The (11-20) surface of rhombohedral AlIn₄P₅ (space group R3m, rhombohedral) (4.1 Å film) was studied in LDA (remark: doubtful: it includes the strain energy of another functional's geometry), where its specific surface energy equals 0.68 J/m².
A neutral Vac_Ti center in FeB-type titanium monosilicide (space group Pnma, orthorhombic) (32-atom cell, Ti-rich) was studied in PBEsol (remark: doubtful: it includes the strain energy of another functional's geometry), where its formation energy equals 3.60 eV.
A neutral As vacancy in C2As2Te (space group P-3m1) (35-atom cell) was studied in PBE+D3(BJ), where its electronic density of states near the Fermi level (within about 0.4 eV) equals 0.271 states/eV per atom.
Within PBEsol, a neutral Vac_Te center in tetragonal LaSbTe (space group P4/nmm, tetragonal) (24-atom cell) is found to have a mean outward relaxation of the nearest neighbours around the defect of 0.109 angstrom and a maximum host-atom displacement of 0.140 angstrom.
NaCl-type sodium iodide was studied in PBE (remark: doubtful: it includes the strain energy of another functional's geometry), where its ΔEf equals -1.39 eV/atom. In the lab, NaI (Fm-3m) shows a formation enthalpy of -288 kJ/mol (298 K).
Within HSE06@PBE, alpha-quartz SiO2 (space group P3221) is found to have a computed maximum gap around the Fermi energy of 7.676 eV and a computed energy gap between occupied and unoccupied states of 7.676 eV. In experiments on it, the band gap is 9.0 eV (quartz, approximate).
Within PET-MAD-S 1.6+D3(BJ) (machine-learned potential), Li5AlO4 (space group Pmmn) is found to have a volume per atom of 9.0 Å3/atom. In experiments on Li5AlO4 (Pmmn), the volume is 9.36 Å³/atom (diffraction).
A (10-11)-oriented film of sodium niobate (about 9 Å thick) was studied in PBEsol, where its computed direct band gap equals 3.945 eV.
Within PBE, the (010) surface of orthorhombic CoMnP (space group Pnma, orthorhombic) (6.8 Å film) is found to have an electronic density of states near the Fermi level (within about 0.2 eV) of 0.659 states/eV per atom, an electron spin polarization in an energy window around EF of -14.39 % and a largest local spin magnetic moment μ_spin of 3.110 μB.
GdNbO4 (space group C2/c) was studied in PBE, where its largest local spin magnetic moment μ_spin equals 6.779 μB.
Within r2SCAN, the (101) surface of tetragonal Ru₂LaP₂ (space group I4/mmm, tetragonal) (3.8 Å film) is found to have a vacuum work function of 4.38 eV.
monoclinic HfSnGe₂O₈ (space group P2, monoclinic) was studied in PBEsol, where its computed energy band gap equals 2.31 eV.
The (100) surface of monoclinic Ca₅Sr (space group C2/m, monoclinic) (13.0 Å film) was studied in r2SCAN, where its vacuum work function equals 3.00 eV.
Within PBEsol, a Cl_O center (site 1 of 2) in monoclinic Cu₃Ca₂SrO₆ (space group P2/m, monoclinic) (1 in 12) is found to have an electronic density of states near the Fermi level (within about 0.4 eV) of 0.176 states/eV per atom.
The (110) surface of Mo (space group Im-3m) (6.6 Å film) was studied in WC, where its vacuum work function equals 4.79 eV. Measurements on the (110) surface of Mo (Im-3m) find a work function of 4.95 eV ((110) face).
Within LDA, an O_Cl center in copper(I) chloride-IV (1 in 16) (remark: doubtful: the moment doesn't fit the electron count, so bands are partly filled on this k-mesh) is found to have a cell spin magnetic moment of 0.890 μB and a largest local spin magnetic moment μ_spin of 0.141 μB.
The (110) surface of β-AgLi (space group Pm-3m, cubic) (9.0 Å film) was studied in r2SCAN, where its computed energy band gap equals 0.00 eV.
Within PBE+D3(BJ), monoclinic ZnCd₂Cl₆ (space group C2/m, monoclinic) is found to have a computed energy band gap of 3.58 eV.
Within PBEsol, monoclinic Fe₂Re₂HfCd (space group Pm, monoclinic) is found to have an average distance from Cd to its 16 nearest neighbors of 2.980 angstrom.
hexagonal MoW₂N₃ (space group P-6m2, hexagonal) was studied in SevenNet-l3i5 (machine-learned potential), where its second-order elastic constant C44 equals 69.75 GPa, its Poisson's ratio νH in the Hill approximation equals 0.380, its speed of sound (longitudinal, polycrystalline) equals 6.146 km s⁻¹, its vt (polycrystal) equals 2.708 km s⁻¹ and its Debye temperature from elastic wave velocities equals 417.0 K.
Within MACE-MPA-0 (machine-learned potential), trigonal TaZrCN (space group P3m1, trigonal) is found to have a Hill shear modulus of 152.3 GPa, an isotropic Young's modulus in the Voigt–Reuss–Hill (VRH) scheme of 387.2 GPa, a second-order elastic constant C11 of 525.9 GPa, a second-order elastic constant C12 of 189.2 GPa, a second-order elastic constant C13 of 147.5 GPa and a second-order elastic constant C33 of 517.6 GPa.
Within PBE, the (100) surface of LiNiP (space group P4/nmm) (3.7 Å film) is found to have a vacuum work function of 4.28 eV.
rhombohedral GaInNAs (space group R3m, rhombohedral) was studied in PBE, where its volume per atom equals 19.6 Å3/atom.
The (010) surface of orthorhombic ditungsten carbide (12.1 Å film) was studied in PBEsol, where its specific surface energy equals 3.51 J/m².
Within HSE06@PBE, the (11-20) surface of CdZnSeTe (space group R3m) (4.4 Å film) is found to have an ionization potential of 6.15 eV.
Within MS2, a Zn_Al center in AlTi₂N MAX phase (25% Zn) is found to have an electronic density of states near the Fermi level (within about 0.4 eV) of 0.413 states/eV per atom.
Within PBEsol, spinel silicon nitride is found to have a volume per atom of 8.3 Å3/atom. Experiment gives Si3N4 (P63/m) a volume of 10.40 Å³/atom (295 K, diffraction).
Within PBEsol, monoclinic NiCoSi₄ (space group C2/m, monoclinic) is found to have a ΔEf of -0.56 eV/atom.
A neutral C vacancy in Hf2InC MAX phase (space group P63/mmc) (32-atom cell) was studied in PBE, where its mean outward relaxation of the nearest neighbours around the defect equals 0.070 angstrom and its maximum host-atom displacement equals 0.071 angstrom.
The (100) surface of monoclinic Al₆CuRu₂ (space group C2/m, monoclinic) (16.7 Å film) was studied in WC, where its vacuum work function equals 3.77 eV.
Within PBE, the (100) surface of InGaAl2N4 (space group I-4) (6.9 Å film) is found to have a specific surface energy of 2.45 J/m².
Within r2SCAN, a (001)-oriented film of FeCo (about 8 Å thick ({110} on the underlying cubic axes)) is found to have a vacuum work function of 5.01 eV.